Simulation summary

La3Pt4 (R-3, No. 148)
functional: DFT (r2SCAN)
lightness in the CIE L*a*b* color space: 76
CIE 1976 a* coordinate: 2
CIELAB b* (+ yellow, − blue): 4
C* (CIELAB color): 4

alpha-potassium hydrogen fluoride
functional: DFT (r2SCAN)
average electron effective mass: 0.58 m_0

Ba5Au2In (I4/mcm)
functional: DFT (r2SCAN)
Fermi-level DOS projected onto Ba 5d orbitals (per eV per Ba atom): 0.91
Fermi-level DOS projected onto Au 5d orbitals (per eV per Au atom): 0.039
Fermi-level DOS projected onto In 5s orbitals (per eV per In atom): 0.025
Fermi-level DOS projected onto In 5p orbitals (per eV per In atom): 1.23

Na4MgSi2Se6 (C2, No. 5)
functional: DFT (r2SCAN)
Si 3p orbital occupancy per atom: 2.4
Se 4p orbital occupancy per atom: 5.0
normalized first moment of the occupied Se 4p projected density of states about the VBM: -1.73 eV

L12 NbZn3
functional: DFT (r2SCAN)
volume per atom: 15 A^3/atom
experiment: volume 15.22 Å³/atom (diffraction)

Pd8In2S (P4/mmm)
functional: DFT (r2SCAN)
g(E_F): 0.31 per eV per atom

La2Si3O9 (C2/m, No. 12)
functional: DFT (r2SCAN)
second-order elastic constant C11: 357 GPa
second-order elastic constant C12: 127 GPa
second-order elastic constant C13: 128 GPa
second-order elastic constant C22: 301 GPa
second-order elastic constant C23: 105 GPa
second-order elastic constant C33: 210 GPa

Zr5Fe2Pt (I4/mcm, No. 140)
functional: DFT (r2SCAN)
volume scaling exponent of the magnetic moment: 2.32
bulk modulus: 119 GPa

CaCoNp2N4 (Cmcm, No. 63)
functional: DFT (r2SCAN)
volume per atom: 14 A^3/atom

Hf2Ir5Si3 (Cmc21)
functional: DFT (r2SCAN)
calculated electronic band gap E_g with SOC included: 0.00 eV

C11H8N2S (P2_1, No. 4)
functional: r²SCAN+rVV10
energy offset between the first and second valence bands: 0.02 eV

K3Na(SeO3)2 (P-3m1, No. 164)
functional: DFT (r2SCAN)
average electron effective mass: 1.30 m_0

Mg2Au8Al (Immm, No. 71)
functional: DFT (r2SCAN)
unsigned quadrupole coupling constant (QCC) of Al: 10.7 MHz
highest Al NQR frequency: 3.17 MHz

LaAgO3 (R-3c, No. 167)
functional: hybrid DFT (HSE06)
calculated energy gap: 0.9 eV

KTlCaCl6 (P-31c, No. 163)
functional: r²SCAN+rVV10
energy offset between the first and second valence bands: 0.00 eV

NiRhSn (P4/nmm, No. 129)
functional: DFT (r2SCAN)
calculated energy gap: 0.0 eV

TiNb14Sn (P4/mmm)
functional: DFT (r2SCAN)
average interband dielectric loss factor ε″ over the 800–2500 nm band: 55

Mg2MnPt3 (Cmmm)
functional: DFT (r2SCAN)
largest sphere-integrated spin magnetic moment: 4.07 Bohr magnetons

Fe2Rh5Ir (I4/mmm, No. 139)
functional: DFT (r2SCAN)
enthalpy of formation: -0.1 eV atom⁻¹

SrMgPt2Al2 (P-3m1, No. 164)
functional: DFT (r2SCAN)
second-order elastic constant C11: 167 GPa
second-order elastic constant C12: 70.3 GPa
second-order elastic constant C13: 43.8 GPa
second-order elastic constant C33: 98.6 GPa
second-order elastic constant C44: 25.4 GPa
second-order elastic constant C14: 1.9 GPa

Li4CrPaO6 (C2, No. 5)
functional: r²SCAN+U
Cr 3d orbital occupancy per atom: 4.1
normalized first moment of the occupied Cr 3d projected density of states about the VBM: -2.03 eV
Pa 6d orbital occupancy per atom: 1.7
normalized first moment of the occupied Pa 6d projected density of states about the VBM: -3.98 eV
Pa 5f orbital occupancy per atom: 1.6
normalized first moment of the occupied Pa 5f projected density of states about the VBM: -2.34 eV

MgNb2B6 (P6/mmm, No. 191)
functional: DFT (r2SCAN)
second-order elastic constant C11: 609 GPa
second-order elastic constant C12: 76.3 GPa
second-order elastic constant C13: 112 GPa
second-order elastic constant C33: 448 GPa
second-order elastic constant C44: 227 GPa

post-titanite CaGe2O5
functional: GW (G₀W₀@r²SCAN)
calculated energy gap: 5.7 eV

C17H16O4S2 (C2/c, No. 15)
functional: DFT (r2SCAN)
band gap E_g neglecting spin-orbit coupling (r2SCAN): 2.93 eV

K3YSb2Se6 (C2/m, No. 12)
functional: r²SCAN+rVV10
Se 4p orbital occupancy per atom: 4.8
normalized first moment of the occupied Se 4p projected density of states about the VBM: -2.06 eV

barium yttrium niobate (C2/m, No. 12)
functional: DFT (r2SCAN)
average Ba Bader charge: 1.58 e
average Y Bader charge: 2.21 e
average Nb Bader charge: 2.87 e
average O Bader charge: -1.37 e

Cs3BiPu2Te6 (C2/m)
functional: r²SCAN+rVV10
volume per atom: 41 A^3/atom

Ag3Mn4ZrO12 (Im-3, No. 204)
functional: r²SCAN+U
interband imaginary permittivity ε″ at 0.5 eV: 16
interband imaginary permittivity ε″ at 0.75 eV: 17
interband imaginary permittivity ε″ at 1 eV: 6.6
interband imaginary permittivity ε″ at 1.25 eV: 2.8
interband imaginary permittivity ε″ at 1.5 eV: 2.3
interband imaginary permittivity ε″ at 2 eV: 6.2

RhTh4Te2Se (P2/m, No. 10)
functional: r²SCAN+rVV10
volume per atom: 29 A^3/atom

TiCu2Au3 (P4/mmm)
functional: DFT (r2SCAN)
product of resistivity and electron mean free path along the least favourable axis: 13.1 ×10⁻¹⁶ Ω m²
spin polarization of the current: 2 %

RbNaTe5 (Cm, No. 8)
functional: hybrid DFT (HSE06)
calculated minimum direct band gap: 0.72 eV
calculated electronic band gap E_g with SOC included: 0.44 eV
calculated lowest direct bandgap including spin-orbit interaction: 0.62 eV

TaNbMo (I4mm)
functional: DFT (r2SCAN)
interband imaginary permittivity ε″ at 3 eV: 22
interband imaginary permittivity ε″ at 5 eV: 21